Hf₂InC (hafnium indium carbide) [No. 166]
functional: r²SCAN
D_calc: 11.43 g/cc
mean nearest-neighbour (NN) spacing: 2.484 angstrom
a-axis lattice constant: 3.314 angstrom
c-axis length: 22.16 angstrom
closest interatomic contact involving indium: 3.127 angstrom
lab value: Hf2InC (P63/mmc): density = 11.57 g/cm³ (theoretical density from lattice parameters)

4H-germanium [No. 194], starting from the P63/mmc structure
functional: r²SCAN
D_calc: 5.289 g/cc
mean nearest-neighbour (NN) spacing: 2.452 angstrom
a-axis lattice constant: 4.004 angstrom
c-axis length: 13.14 angstrom
closest interatomic contact involving germanium: 2.450 angstrom
lab value: a = 3.99, c = 13.107 Å (4-layer polytype, powder X-ray diffraction refinement); Ge (Fd-3m): density = 5.323 g/cm³ (at STP)

K₂NbF₄ [No. 139]
functional: PBEsol
D_calc: 3.435 g/cc
mean nearest-neighbour (NN) spacing: 2.258 angstrom
a-axis lattice constant: 4.220 angstrom
c-axis length: 13.41 angstrom
mean distance d_avg of the 9 nearest atoms from the K site: 2.897 angstrom

Ti₆AgTe₂ [No. 189]
functional: r²SCAN
D_calc: 6.530 g/cc
mean nearest-neighbour (NN) spacing: 2.708 angstrom
a-axis lattice constant: 7.217 angstrom
c-axis length: 3.666 angstrom
mean distance d_avg of the 6 nearest atoms from the Ag site: 2.581 angstrom

CrCdInF₆ [No. 149]
functional: r²SCAN
D_calc: 4.230 g/cc
mean nearest-neighbour (NN) spacing: 2.045 angstrom
a-axis lattice constant: 5.622 angstrom
mean distance d_avg of the 6 nearest atoms from the Cr site: 1.919 angstrom

Ni₅Ge [No. 10]
functional: r²SCAN
D_calc: 9.305 g/cc
mean nearest-neighbour (NN) spacing: 2.468 angstrom
average distance from Ge to its 12 nearest neighbors: 2.491 angstrom

ZrTiN [No. 65]
functional: r²SCAN
D_calc: 5.976 g/cc
mean nearest-neighbour (NN) spacing: 2.153 angstrom
a-axis lattice constant: 7.012 angstrom
length of lattice vector b: 7.661 angstrom
c-axis length: 3.168 angstrom
average distance from Zr to its 3 nearest neighbors: 2.243 angstrom

ScInO₃ [No. 33]
functional: r²SCAN
D_calc: 5.840 g/cc
mean nearest-neighbour (NN) spacing: 2.088 angstrom
a-axis lattice constant: 5.541 angstrom
length of lattice vector b: 5.417 angstrom
c-axis length: 7.873 angstrom
mean distance d_avg of the 5 nearest atoms from the Sc site: 2.112 angstrom

Al₄BAs₄Sb [No. 160]
functional: r²SCAN
D_calc: 4.008 g/cc
mean nearest-neighbour (NN) spacing: 2.375 angstrom
a-axis lattice constant: 3.973 angstrom
c-axis length: 49.12 angstrom
mean distance d_avg of the 4 nearest atoms from the Al site: 2.479 angstrom

Zr6C2B [P-31m]
functional: r²SCAN
D_calc: 5.987 g/cc
mean nearest-neighbour (NN) spacing: 2.312 angstrom
a-axis lattice constant: 5.827 angstrom
c-axis length: 5.492 angstrom
mean distance d_avg of the 6 nearest atoms from the B site: 2.368 angstrom

beta-strontium cyanamide
functional: HSE06
D_calc: 3.063 g/cc
mean nearest-neighbour (NN) spacing: 1.580 angstrom
a-axis lattice constant: 3.986 angstrom
c-axis length: 15.09 angstrom
mean distance d_avg of the 6 nearest atoms from the Sr site: 2.637 angstrom
lab value: a = 3.973, c = 15.028 Å (293 K, diffraction)

WVSiN [No. 25]
functional: r²SCAN
D_calc: 9.472 g/cc
mean nearest-neighbour (NN) spacing: 2.203 angstrom
a-axis lattice constant: 2.739 angstrom
length of lattice vector b: 2.866 angstrom
c-axis length: 6.183 angstrom
mean distance d_avg of the 2 nearest atoms from the V site: 2.062 angstrom

SrCaLi₂HfSe₅ [No. 8]
functional: HSE06
D_calc: 5.040 g/cc
mean nearest-neighbour (NN) spacing: 2.648 angstrom
a-axis lattice constant: 13.56 angstrom
length of lattice vector b: 3.982 angstrom
c-axis length: 10.23 angstrom
lattice parameter β (conventional cell): 121.5 °

MgCd₄ZnSe₆ [No. 156]
functional: r²SCAN
D_calc: 5.118 g/cc
mean nearest-neighbour (NN) spacing: 2.585 angstrom
a-axis lattice constant: 4.256 angstrom
c-axis length: 20.96 angstrom
mean distance d_avg of the 4 nearest atoms from the Se site: 2.612 angstrom

TaNi5 [P-62m]
functional: r²SCAN
D_calc: 11.43 g/cc
mean nearest-neighbour (NN) spacing: 2.488 angstrom
a-axis lattice constant: 4.430 angstrom
c-axis length: 4.055 angstrom
mean distance d_avg of the 12 nearest atoms from the Ta site: 2.565 angstrom

PbTaF₆ [No. 148]
functional: PBEsol
D_calc: 5.409 g/cc
mean nearest-neighbour (NN) spacing: 2.008 angstrom
a-axis lattice constant: 6.998 angstrom
c-axis length: 10.91 angstrom
mean distance d_avg of the 6 nearest atoms from the Ta site: 1.924 angstrom